TiO2 [P3221, trigonal] ((11-20)-plane biaxial strain: +1.2%) was studied in GFN1-xTB (tight binding), where its atomic volume equals 17.2 Å³ per atom. As measured, unstrained TiO2 (P42/mnm) has a volume of 10.41 Å³/atom (diffraction).

PtNiGeSi [Pm, monoclinic] ((001)-plane biaxial strain: +1.2%) was studied in DFT (PBE), where its longest Pt–neighbour distance in the first coordination sphere equals 2.991 Å and its (001) out-of-plane strain equals -1.301 %.

Within DFT (PBE), La3MnBr3 [Pm-3m, cubic] (AFM stacking of FM (111) layers) is found to have a density of 5.210 g cm⁻³ and an average distance from each atom to its closest neighbor of 3.049 Å.

Within vdW-DF, Sr2Cu3O4Br2 [I4/mmm] (-0.5% uniaxial strain along [001]) is found to have a net magnetization of 0.00 μB per atom.

Within PET-OMat-S (machine-learned potential), CeCu3GaAl [P2/m, monoclinic] ((010)-plane biaxial strain: +2.4%) is found to have an atomic volume of 16.8 Å³ per atom.

Within r2SCAN meta-GGA, MoW2Se9 [Cmmm] is found to have an electronic density of states near the Fermi level (within about 0.4 eV) of 0.730 states/eV per atom.

Mg3Zn4S3Se4 [Imm2] (-1.5% biaxial strain in the (001) plane) was studied in SevenNet-l3i5 (machine-learned potential), where its atomic volume equals 23.2 Å³ per atom.

In2Ga2SSe3 [P3m1] (-1% biaxial strain in the (0001) plane) was studied in PBE+D4, where its atomic volume equals 25.6 Å³ per atom.

Within LAK, In3AlP2As2 [Pmm2, orthorhombic] is found to have an enthalpy of formation of -0.49 eV per atom.

Within BLYP, cinnabar-type HgSe [P3121, trigonal] is found to have an atomic volume of 29.8 Å³ per atom. Experimentally, HgSe (F-43m) has a volume of 28.15 Å³/atom (diffraction).

SnGeC14 [Amm2] was studied in GFN1-xTB (tight binding), where its hole eff. mass (directional harmonic avg.) equals 0.581 m₀, its isotropic shear modulus μ (Hill approximation) equals 249.2 GPa, its E_Hill equals 611.6 GPa, its Poisson's ratio (Hill) equals 0.227 and its isotropic aggregate VP equals 11.65 km s⁻¹.

Zn2SnGeO6 [R3, rhombohedral] ((0001)-plane biaxial strain: +3%) was studied in SevenNet-0 (machine-learned potential), where its strain-induced change in total energy equals 20.58 meV per atom and its ⟨σ∥⟩ (tension positive) equals 9.847 GPa.

Within MACE-MPA-0+D3(BJ) (machine-learned potential), BiSb3SeTe5 [R3m, rhombohedral] ([100], [010] shear strain component = +0.75%) is found to have a strain-induced change in total energy of 0.122 meV per atom and a shearing stress of 0.166 GPa.

Within r2SCAN meta-GGA, CuSe [F-43m, cubic] (in the CuS lattice) (remark: without LO-TO splitting) is found to have a maximum zone-center phonon frequency (no LO-TO splitting) of 280 1/cm. Experimentally, unstrained CuSe (hexagonal CuSe, P63/mmc) has a highest zone-centre phonon of 262 cm⁻¹ (powder, micro-Raman spectroscopy).

Within r2SCAN meta-GGA, MgTaNbO6 [P-421m, tetragonal] ([001] axis strained uniaxially by -1.6%) is found to have an atomic volume of 11.3 Å³ per atom.

Within GFN1-xTB (tight binding), RuW7 [Im-3m, cubic] is found to have an atomic volume of 16.8 Å³ per atom.

Within EAM (force field), FePd [P63/mmc, hexagonal] is found to have a bulk modulus B0 of 160 GPa.

InBNAs [P3m1, trigonal] was studied in MACE-MPA-0 (machine-learned potential), where its second-order elastic constant C44 equals 16.28 GPa, its Poisson's ratio (Hill) equals 0.340, its isotropic aggregate VP equals 4.354 km s⁻¹, its shear sound speed (polycrystalline) equals 2.144 km s⁻¹ and its θD^el equals 286.9 K.

WRhCd2 [Fm-3m, cubic] was studied in MACE-MPA-0 (machine-learned potential) (remark: doubtful: the cell is unstable against strain in DFT), where its second-order elastic constant C11 equals 133.0 GPa, its second-order elastic constant C12 equals 138.3 GPa and its second-order elastic constant C44 equals 107.6 GPa.

A 2D sheet of BiSbSe2Te was studied in DFT-LDA, where its ionization potential (IP) equals 5.74 eV.

Within DFT (PBEsol), RuCoAl2 [Fm-3m, cubic] is found to have an electronic density of states near the Fermi level (within about 0.2 eV) of 0.625 states/eV per atom and a ⟨vF⟩ of 4.203 10⁵ m/s.

SrAl2TiO6 [R32, rhombohedral] was studied in DFT (PBEsol), where its hole eff. mass (directional harmonic avg.) equals 1.304 m₀.

Within DFT (PBE), AlInMnNi [P4/mmm, tetragonal] is found to have an electronic density of states near the Fermi level (within about 0.2 eV) of 0.584 states/eV per atom, a spin polarization P close to the Fermi level of -0.34 % and a maximum atom-resolved spin moment of 2.781 μ_B.

BaO2 [I4/mmm, tetragonal] (in the SrO2 lattice) was studied in MACE-MPA-0 (machine-learned potential), where its isotropic shear modulus μ (Hill approximation) equals 52.33 GPa, its E_Hill equals 141.2 GPa, its second-order elastic constant C11 equals 256.8 GPa, its second-order elastic constant C12 equals 179.0 GPa, its second-order elastic constant C13 equals 70.90 GPa and its second-order elastic constant C33 equals 265.0 GPa.